Computed values

r2SCAN+SOC run on ZrSe2S6 [C2/m] finished: CBM effective mass = 0.25 m₀
BEEF-vdW run on MoN [P6_3/mmc], ε_[0001] = -0.75%, uniaxial finished: calculated bandgap energy = 0.0 eV; vs experiment: unstrained MoN (P63mc): band gap 0 eV (a metal, no gap)